First-principles data

tetragonal RbCaAs in No. 129; HSE06; V/N 35.3 Å³/atom
orthorhombic Al2SSe2 in No. 44; LDA; V/N 22.7 Å³/atom
monoclinic LiS8 in No. 12; HSE06+D3(BJ); V/N 19.5 Å³/atom
orthorhombic ordered Cd0.5Mg0.5S in No. 31; CHGNet 0.3.0+D3(BJ) (machine-learned potential); V/N 23.7 Å³/atom
cubic HfMnAuRh in No. 216; PBEsol; V/N 16.3 Å³/atom
orthorhombic Ni2InSn in No. 63; r²SCAN; V/N 15.3 Å³/atom
trigonal Hg3Zn3S2Te4 in No. 156; Stillinger-Weber (force field); V/N 27.7 Å³/atom
orthorhombic ZrGeO4 in No. 65, at 6 GPa; PBEsol; V/N 10.8 Å³/atom; vs lab value: ZrGeO4 (I41/a) at ambient pressure: volume = 10.41 Å³/atom (diffraction)
hexagonal MoO3 in No. 173; LC-ωPBE; V/N 12.1 Å³/atom; vs lab value: MoO3 (Pnma): volume = 12.69 Å³/atom (diffraction)
tetragonal TaTi3 in No. 139; r²SCAN; V/N 17.5 Å³/atom
AgCu2Br4 in I-4; HSE06; V/N 28.0 Å³/atom
tetragonal InB4P4Sb in No. 82; r²SCAN; V/N 15.0 Å³/atom
orthorhombic GaAl2N3 in No. 71; PET-OMat-S+D3(BJ) (machine-learned potential); V/N 8.6 Å³/atom
tetragonal CrCo2GaC in No. 123; SevenNet-0 (machine-learned potential); V/N 10.8 Å³/atom
CoSi in Pnma; HSE06; V/N 11.1 Å³/atom
orthorhombic HfVGa in No. 74; r²SCAN; V/N 16.4 Å³/atom